crystal; symmetry; functional; remark; highest phonon wavenumber at q = 0 (without LO–TO splitting) [cm-1]; expt.
orthorhombic Ca23ZnSn4O32; Cmmm; r²SCANh; without LO-TO splitting; 565; -
orthorhombic SrZn2O3; Immm; r2SCAN; without LO-TO splitting; 585; -
triclinic ordered Hf0.25Zr0.75O2; P-1; r2SCAN; without LO-TO splitting; 755; -
orthorhombic GdScO3; Pnma; r2SCAN; without LO-TO splitting; 663; highest zone-centre phonon 669 cm⁻¹ (single crystal, polarized Raman scattering at room temperature)
xenotime-type ScAsO4; -; HSE06; without LO-TO splitting; 930; -
monoclinic Y2SiO5; C2/c; HSE06; without LO-TO splitting; 978; -
MgHfN2; R-3m; r2SCAN; without LO-TO splitting; 661; -
Sm2Ti2O7; Fd-3m; PBEsol; without LO-TO splitting; 746; -